Calculated properties

According to PBEsol, FeAg9Zn2 (space group P4/mmm, no. 123) has a volume of 15.9 Å³ per atom. According to PET-OMAD-S (machine-learned potential), Ba2Ag2Zn4GaPb (space group C2, no. 5) has a volume of 23.2 Å³ per atom. According to r2SCAN+D3(BJ), C18H16O4S2 (space group P2_1/c, no. 14) has a volume of 9.9 Å³ per atom. When it is measured, the volume is 10.39 Å³/atom (293 K, diffraction). According to HSE06, MgNbOsAl (space group F-43m) has a volume of 15.3 Å³ per atom. At the r2SCAN level, Rb2IrCl2Br4 (space group I4/mmm) shows a volume of 30.3 Å³ per atom. According to SG4, BaAu3Ni2 (space group P6/mmm, no. 191) has a volume of 18.5 Å³ per atom. At the PBEsol level, Ba6Au3Sb2As (space group C2/m) (C2/m order) shows a volume of 32.1 Å³ per atom. According to PBEsol, Sr2RuS4 (space group I4/mmm, no. 139) (external pressure of 4 GPa) has a volume of 21.0 Å³ per atom. At the PBEsol level, Ca5Au4Mg (space group P4/mmm, no. 123) shows a volume of 24.2 Å³ per atom. At the r2SCAN level, AgInTe2 (space group I-42d) (at 2 GPa) shows a volume of 32.6 Å³ per atom. Measurements on AgInTe2 (I-42d) at ambient pressure find a volume of 33.02 Å³/atom (diffraction). According to TM, Al5BP6 (space group C2/m) has a volume of 15.3 Å³ per atom. According to CHGNet 0.3.0 (machine-learned potential), WCrO6 (space group P4/nmm, no. 129) has a volume of 15.2 Å³ per atom. At the PBEsol level, CrB2 (chromium diboride) (space group R-3m, no. 166) shows a volume of 7.7 Å³ per atom. In experiments on CrB2 (P6/mmm), the volume is 7.82 Å³/atom (diffraction). According to HSE06, K4Au2PBi (space group Amm2, no. 38) (uniaxial strain ε = -2% along [100]) has a volume of 32.5 Å³ per atom. According to PBEsol, Pb2VO4 (space group I4/mmm, no. 139) has a volume of 13.3 Å³ per atom. At the PBEsol level, NiVO3 (space group R-3, no. 148) (remark: doubtful) shows a volume of 9.3 Å³ per atom.